## AlBNP (space group P3m1), at 5 gigapascals
WC results
theoretical smallest direct gap: 1.349 eV

## MgZnSe2 (space group R3m)
GGA-PBE results
theoretical smallest direct gap: 1.557 eV

## w-AlN, +2.4% [11-20] uniaxial strain
HSE06@PBE results
theoretical smallest direct gap: 5.199 eV
observed: unstrained AlN (wurtzite, P63mc): band gap 6.2 eV (298 K)

## Ge2SiN4 (space group P21/m), +3% [001] uniaxial strain
PBE0@PBE results
theoretical smallest direct gap: 4.693 eV

## KBiTe2 (space group R-3m), -0.8% biaxial strain in the (0001) plane
HSE06@PBE results
theoretical smallest direct gap: 1.825 eV

## In2TeSe (space group R3m), at 4 gigapascals
r2SCAN+rVV10 results
theoretical smallest direct gap: 0.625 eV

## gallium vanadium carbide GaVC2 (space group Cm), (001) in-plane biaxial strain of +3%
r²SCAN results
theoretical smallest direct gap: 0.793 eV

## β-BiI, +1.5% [100] uniaxial strain
PBE+D3(BJ) results
theoretical smallest direct gap: 0.665 eV
observed: BiI (C2/m): band gap 0.14 eV (ARPES on cleaved)

## strontium calcium tin oxide SrCaSn2O6 (space group P4/mmm)
GGA-PBEsol results
theoretical smallest direct gap: 2.076 eV

## TlTcO4 (space group I41/a)
GGA-PBEsol results
theoretical smallest direct gap: 2.284 eV

## mercury gallium sulfide HgGa2S4 (space group I-4), fixed HgGa2Se4 cell
r2SCAN+rVV10 results
theoretical smallest direct gap: 1.669 eV
observed: unstrained HgGa2S4 (I-4): smallest direct gap 2.84 eV

## Zr2GeSiO8 (space group I-4), uniaxial [100] strain of -3%, laterally clamped
LDA results
theoretical smallest direct gap: 4.424 eV

## K2TaNbO6 (space group P4/mmm), +2% biaxial strain in the (001) plane
GGA-PBEsol results
theoretical smallest direct gap: 1.875 eV

## gallium aluminum phosphide Ga2AlP3 (space group I-4m2), (001) in-plane biaxial strain of +0.75%
GGA-PBE results
theoretical smallest direct gap: 1.660 eV

## LiBr (space group P63/mmc), -3% biaxial strain in the (10-10) plane
PBE0 results
theoretical smallest direct gap: 6.919 eV
observed: unstrained LiBr (NaCl structure, Fm-3m): band gap 7.6 eV

## Cs2PtBr3F3 (space group Fmm2), fixed Cs2PtCl3F3 cell
r²SCAN results
theoretical smallest direct gap: 1.706 eV